Simulation summary

Mo3Ta (#123) was studied in r2SCAN, where its intrinsic resistivity at 300 K equals 4.5 uOhm cm.
Within GW (G₀W₀@PBE), beta-cristobalite silica (#122) is found to have a theoretical E_gap of 8.93 eV. Experimentally, SiO2 (amorphous) has a band gap of 8.9 eV (approximate).
InPd (#221) was studied in PET-OMAD-S (machine-learned potential), where its volume per atom equals 17.1 A^3/atom.
In4PSb3 (#215) was studied in PBEsol, where its ρ equals 5.520 g/cm^3, its mean nearest-neighbor separation equals 2.683 Å, its length of lattice vector a equals 6.361 Å, its mean nearest-neighbour (NN) distance of phosphorus for a coordination number of 4 equals 2.609 Å and its mean nearest-neighbour (NN) distance of antimony for a coordination number of 4 equals 2.806 Å.
Within PBE, RuSe2 (Pnnm) is found to have a theoretical minimum vertical band gap of 1.099 eV.
Within PET-OMat-S (machine-learned potential), GeSi2Sn (#115) is found to have a volume per atom of 24.9 A^3/atom.
Within PBEsol, omega-phase titanium (-1% equibiaxial strain in (0001)) is found to have a theoretical E_gap of 0.00 eV. In experiments on unstrained Ti (P63/mmc), the band gap is 0 eV (a metal, no gap).
Within LDA, B2 ruthenium aluminide (#221) is found to have a volume per atom of 12.9 A^3/atom. As measured, it has a volume of 13.39 Å³/atom (diffraction).
Within PBEsol+SOC, L10 PtZn (P4/mmm) (at 2.5 GPa) is found to have a theoretical E_gap of 0.00 eV.
Within PBEsol, CaGaSiH (P3m1) (remark: doubtful: the gap is so narrow that the bands may be crossed or inverted) is found to have a theoretical minimum vertical band gap of 1.180 eV.
Within PBEsol, BrH3K4 (#221) is found to have a volume per atom of 27.8 A^3/atom.
nickeline (nickel arsenide) (#194) was studied in PET-MAD-S 1.6 (machine-learned potential), where its lowest q = 0 optical phonon frequency ν_opt (minus sign if imaginary) equals 113.6 cm-1.